- ZrTiSi4 (F222), Ta substituting for Zr, 1 in 6: PBEsol ΔE_sub 0.02 eV
- monoclinic Ga5N2PAs2 (Cm, no. 8): PET-OMat-S (machine-learned potential) B_0 89 GPa
- TlScS2 (P63/mmc), Hg substituting for Sc, under +1% of biaxial strain in the (0001) plane, 1 in 8: PBE calculated largest energy gap near the Fermi level 0.565 eV, calculated gap between the highest occupied and lowest unoccupied levels 0.000 eV [measured: undoped TlScS2 (P63/mmc): band gap = 1.51 eV (optical)]
- orthorhombic Hf2TiSiO8 (Cmm2, no. 35): BLYP calculated largest energy gap near the Fermi level 2.077 eV, calculated gap between the highest occupied and lowest unoccupied levels 2.077 eV
- In2NAs (P3m1), (11-20) surface, 7.7 Å film: PBEsol surface energy γ 0.28 J m-2
- monoclinic W2S3Se (Cm, no. 8), nanosheet, 2-layer stack: rev-vdW-DF2 cleavage energy E_cl 0.45 J m-2
- In2GaPAs2 (I-4m2): HSE06 calculated bandgap 0.64 eV
- cubic CaF2 (Fm-3m, no. 225), (111) slab, film 9.4 angstroms in thickness: r2SCAN+D4 surface energy γ 0.55 J m-2 [measured: surface energy = 0.45 J/m² (fluorite, single crystal, (111) face, cleavage)]